Computed values

Formula & Space group & Case & Functional & Computed E$_g$ [eV] & measured \\
\hline
CdPt$_3$O$_6$ & Cmmm, no. 65 & - & DFT (r2SCAN) & 0.37 & - \\
GeO$_2$ & P4$_2$/mnm, no. 136 & at the lattice parameters of TiO$_2$ & r2SCAN0 & 3.57 & unstrained GeO2 (rutile, P42/mnm): band gap 4.68 eV (10 K, optical absorption) \\
SnCu$_2$Ag & Pmn2$_1$, no. 31 & -0.5% biaxial strain parallel to (001) & DFT (PBEsol) & 0.00 & - \\
TiHfSi$_2$O$_8$ & I$\bar{4}$m2, no. 119 & -2.4% biaxial strain parallel to (001) & DFT (PBEsol) & 2.67 & - \\